Simulation summary

Measurements on Ga2Se3 (Cc) find a = 6.661, b = 11.652, c = 6.649 Å (X-ray powder diffraction, on the paper's own axes). When β-gallium sesquiselenide [Cc, no. 9] is calculated with PBEsol, the unit cell dimension a is 6.664 Å, the b-axis length is 11.66 Å, the length of lattice vector c is 6.653 Å, the ρ is 5.109 g/cm^3, the mean nearest-neighbour distance is 2.400 Å and the β angle of the conventional unit cell is 108.9 deg. When the (11-20) surface of In2GaAs2Sb [P3m1] (6.5 Å film) is calculated with PBE, the CBM depth below vacuum is 4.51 eV. We ran vdW-DF-cx on a (100)-oriented Sr4BiSb surface [I4mm, no. 107] (t_film = 5.0 Å) and found that its CBM depth below vacuum is 0.52 eV. When the point defect Hf_Ti in beta-Ti3Au [Pm-3n, no. 223] (4.17% Hf doping) is calculated with PBEsol, the average DOS within approximately ±0.4 eV of the Fermi level is 1.083 states/eV per atom. When the point defect V_Se^0 (next to 3 Cd and 1 Zn) in Cd3Zn3Se2Te4 [P3m1, no. 156] (36-atom supercell, referenced to the pure elements) is calculated with SevenNet-0 (machine-learned potential), the formation energy E_f is 2.78 eV. We ran rev-vdW-DF2 on 1T-hafnium(IV) selenide (remark: doubtful: it includes the strain energy of another functional's geometry) and found that its E_form is -1.42 eV atom⁻¹. When PbGeC2 [P3m1] is calculated with PET-MAD-S 1.6+D3(BJ) (machine-learned potential), the c44 is 64.68 GPa. When AsP3 [R-3m, no. 166] is calculated with LDA, the volume per atom is 16.8 A^3/atom. When a neutral Mg vacancy (site 2 of 2) in Mg4CdZnO6 [P2/m] (24-atom cell) is calculated with r2SCAN+rVV10, the net spin magnetisation per cell is 2 Bohr magnetons and the largest atomic spin magnetic moment is 0.403 Bohr magnetons. We ran MACE-MPA-0 (machine-learned potential) on the point defect As_Ga^0 (site 3 of 3) in ordered Ga0.5Al0.5As [Cm, no. 8] (36-atom supercell, referenced to the pure elements) and found that its formation energy E_f is 1.43 eV. We ran r2SCAN on Li substituting for Mg (7-fold site) in Mg3Sb2 [P-3m1] (1 in 27) and found that its unit cell dimension a is 4.566 Å, its length of lattice vector c is 7.214 Å, its average bond length at the dopant site (7 nearest neighbors) is 2.998 Å and its volume change per atom is -0.477 %. When LaRu3B2 [P6/mmm, no. 191] is calculated with RPBE, the computed E_gap is 0.00 eV. We ran PBE on a (110)-oriented B2 nickel monoaluminide surface [Pm-3m, no. 221] (t_film = 10.1 Å) and found that its E_surf is 1.73 J m⁻². We ran PBEsol on the (010) surface plane of disilver selenide (Ag2Se) [Cmcm, no. 63] (t_film = 15.5 Å) and found that its E_surf is 0.22 J m⁻². We ran PBEsol on a neutral Ta vacancy in TaSi2 [P3112] (27-atom cell) and found that its average nearest-neighbor outward relaxation at the defect site is -0.073 Å and its max. displacement of host atoms is 0.166 Å. We ran PBEsol on the (10-10) surface of TiTaN2 [P-3m1] (12.7 Å film) and found that its average DOS within approximately ±0.2 eV of the Fermi level is 0.595 states/eV per atom.